First-principles data

At the r²SCAN+rVV10 level, monoclinic Sb<sub>3</sub>Te<sub>7</sub> (space group C2, no. 5) shows an average volume per atom of 32.7 Å^3/atom.
According to r2SCAN meta-GGA, the (01-15) surface of rhombohedral Zn<sub>2</sub>AuInO<sub>4</sub> (zinc gold indium oxide) (space group R3m, no. 160) (remark: may be polar) has a specific surface energy of 1.17 J/m^2.
At the AFQMC on cohesion (with the RPA's size correction) level, K2Mg2TeO6 (space group C2/m) shows a cohesive energy from auxiliary-field quantum Monte Carlo of 4.29 eV per atom and a relative correlation contribution to the cohesive energy of 44 %.
At the r2SCAN meta-GGA level, monoclinic intermetallic HoGaAl (space group C2/m, no. 12) (no spin) shows a ΔE<sub>f</sub> of -0.64 eV per atom.
According to HSE06 hybrid DFT, orthorhombic Si<sub>4</sub>C<sub>2</sub>ON<sub>2</sub> (space group Pnma, no. 62) has a calculated smallest direct gap of 4.19 eV.
According to r2SCAN meta-GGA, triclinic Cu<sub>2</sub>SiO<sub>5</sub> (space group P-1, no. 2) has a max. atomic moment of 0.61 μ_B, a J<sub>s</sub> of 0.00 T and an energy of the lowest non-ferromagnetic order relative to the ferromagnetic state of -47 meV per magnetic atom.
At the r2SCAN meta-GGA level, orthorhombic FeScO<sub>3</sub> (iron scandium oxide) (space group Pnma, no. 62) shows a maximum altermagnetic splitting ΔE<sub>max</sub> of 0.11 eV, an average altermagnetic spin splitting of 0.024 eV and a stabilization energy of the best altermagnetic state over the best non-altermagnetic state of 26.4 meV per magnetic atom.
According to r2SCAN meta-GGA, BaTiAs2 (space group C2/c) has a mass density of 4.68 g cm⁻³, an energy above the lowest-energy combination of other phases of 131 meV atom⁻¹, a cohesive energy per atom of 4.19 eV per atom and a density of states at the Fermi energy of 0.05 per eV per atom.
At the r2SCAN meta-GGA level, ScFeRu2B2 (space group P-6m2) shows a magnetization M of 0.00 Bohr magnetons per atom.
At the r²SCAN+rVV10 level, the (10-12) surface of trigonal ordered SrMg<sub>0.5</sub>Hg<sub>0.5</sub>Sn (space group P3m1, no. 156) shows a specific surface energy of 0.83 J/m^2.
According to r²SCAN+rVV10, the (110) surface of cubic AsTe<sub>3</sub> (space group Ia-3d, no. 230) has a WF of 4.68 eV.
According to HSE06 hybrid DFT, trigonal BiNbO<sub>4</sub> (bismuth niobium oxide) (space group P3<sub>1</sub>21, no. 152) has a calculated electronic band gap of 4.59 eV. As measured, BiNbO4 (Pnna) has an optical gap of 3.08 eV (at an unstated temperature, by diffuse reflectance, on a polycrystal).
According to HSE06 fit to orders, thiospinel Rh<sub>2</sub>CoS<sub>4</sub> (transition: Néel) has a T_N^MF (HSE06, energy mapping) of 165 K, a Curie-Weiss temperature from HSE06 energy mapping of -165 K, a spin-wave bandwidth (HSE06, total-energy mapping) of 29 meV and a HSE06 magnon velocity v<sub>m</sub> by the energy-mapping method of 13.7 km s⁻¹. Experimentally, Rh2CoS4 (Fd-3m) has a Curie-Weiss temperature of -400 K (spinel, Curie-Weiss range 450-800 K).
At the r2SCAN meta-GGA level, orthorhombic intermetallic VWSn<sub>2</sub> (space group Cmmm, no. 65) shows a mass density of 9.54 g cm⁻³, an energy above the lowest-energy combination of other phases of 205 meV atom⁻¹, a cohesive energy per atom of 4.66 eV per atom and a density of states at the Fermi energy of 0.46 per eV per atom.
At the r²SCAN+rVV10 level, tetragonal IrTh<sub>2</sub>H<sub>3</sub>O<sub>2</sub> (space group I4mm, no. 107) shows a modulus of elasticity in shear of 57 GPa and a Young's modulus of 151 GPa.
According to HSE06 hybrid DFT, tetragonal Tl<sub>2</sub>NiF<sub>6</sub> (thallium nickel fluoride) (space group P4<sub>2</sub>/mmc, no. 131) has a magnetization M of 0.00 Bohr magnetons per atom.
At the HSE06 hybrid DFT level, monoclinic NH<sub>4</sub>Mo<sub>2</sub>F<sub>13</sub> (space group C2, no. 5) shows a calculated smallest direct gap of 5.02 eV.
At the r2SCAN meta-GGA level, Sr3Mo2Al3 (space group Cmcm) shows a calculated electronic band gap of 0.00 eV.
At the r²SCAN+U level, Cs2RbFeBr5F (space group Cm) shows a mass density of 3.98 g cm⁻³ and an energy above the lowest-energy combination of other phases of 30 meV atom⁻¹.
At the r2SCAN meta-GGA level, the (01-11) surface of trigonal Ga<sub>2</sub>IrO<sub>6</sub> (gallium iridium oxide) (space group P321, no. 150) (remark: may be polar) shows a specific surface energy of 1.08 J/m^2.
At the r²SCAN+U level, orthorhombic CdFe<sub>2</sub>SnO<sub>6</sub> (cadmium iron tin oxide) (space group Pbcm, no. 57) shows a ΔE<sub>f</sub> of -1.69 eV per atom.
According to HSE06 hybrid DFT, hexagonal CsVF<sub>3</sub> (cesium vanadium fluoride) (space group P6<sub>3</sub>/mmc, no. 194) has a calculated smallest direct gap of 3.67 eV and a mass density of 4.19 g cm⁻³.
At the G0W0 from r²SCAN level, TlNdTe2 (space group R-3m) (start: r²SCAN) (remark: 4f levels left out) shows a smallest direct energy gap from single-shot GW with r²SCAN orbitals and eigenvalues of 2.39 eV and a difference between the direct and fundamental band gaps (G0W0 from r2SCAN) of 0.91 eV.
At the r2SCAN meta-GGA level, orthorhombic AlO<sub>2</sub>H (space group Pmn2<sub>1</sub>, no. 31) shows an average volume per atom of 7.0 Å^3/atom. When it is measured, the volume is 7.05 Å³/atom (diffraction).